Simulation summary

r2SCAN0 gives cubic PbTiO3 (Pm-3m) (started as Pmmm) a calculated band gap of 3.76 eV. r2SCAN0 predicts that YSc2GaN4 (P4/mmm) has a calculated band gap of 2.37 eV. Experiment gives HgGa2S4 (I-4) a band gap of 2.84 eV (defect chalcopyrite, 298 K). r²SCAN predicts that defect chalcopyrite HgGa2S4 (I-4) has a calculated band gap of 2.05 eV. PBE0@PBE predicts that InGaS2 (P6_3mc) (in the unit cell of InGaSe2) has a calculated band gap of 1.86 eV. Experiment gives BeS (F-43m) a band gap of 5.5 eV. GW (G0W0@PBE) predicts that zinc blende BeS has a calculated band gap of 4.58 eV. DFT-LDA gives Nb2CN (P4/nmm) a calculated band gap of 0.00 eV. In experiments on unstrained ZrO2 (tetragonal, P42/nmc), the band gap is 5.8 eV. HSE06@PBE gives tetragonal ZrO2 (+2% strain along the [110] axis, no transverse cell relaxation) a calculated band gap of 5.88 eV. GGA-PBE predicts that FeCoNi (P2/m) (uniaxial strain ∥ [001]: +0.8%) has a calculated band gap of 0.00 eV. GGA-PBEsol predicts that MoGa2B2 (Imm2) (remark: doubtful: the gap is so narrow that the bands may be crossed or inverted) has a calculated band gap of 0.10 eV. When Ba0.5Sr0.5TiO3 (alloy, Pm-3m) is measured, the optical gap is 3.2 eV (film, spin-coated at 8000 rpm on Si, annealed at 850 C, Tauc plot from reflectance). LDA+U predicts that BaSrTi2O6 (Fm-3m) ((001)-plane biaxial strain: -4.5%, cell clamped out of plane) has a calculated band gap of 2.27 eV. HSEsol gives a sheet of BiSBr (-1.5% biaxial strain in its plane) (remark: doubtful: the k-points may have missed a band edge, or a crossing of bands) a calculated band gap of 2.48 eV. HSE06@PBE predicts that SnGe2Si3N8 (Pm) (-1.2% isotropic strain within the (001) plane) has a calculated band gap of 3.99 eV. HSE06@PBE predicts that Sn2SeO3 (R-3m) has a calculated band gap of 2.67 eV. rSCAN predicts that Pb2HfTiO6 (P4/mmm) (at 5 GPa) has a calculated band gap of 1.99 eV. In experiments on LiBr (Fm-3m), the band gap is 7.6 eV. GW (G0W0@PBE) gives NaCl-type LiBr a calculated band gap of 7.17 eV. Experimentally, BaCd2P2 (P-3m1) has a band gap of 1.46 eV (powder, photoluminescence). DFT-LDA predicts that BaCd2P2 (P-3m1) has a calculated band gap of 0.57 eV.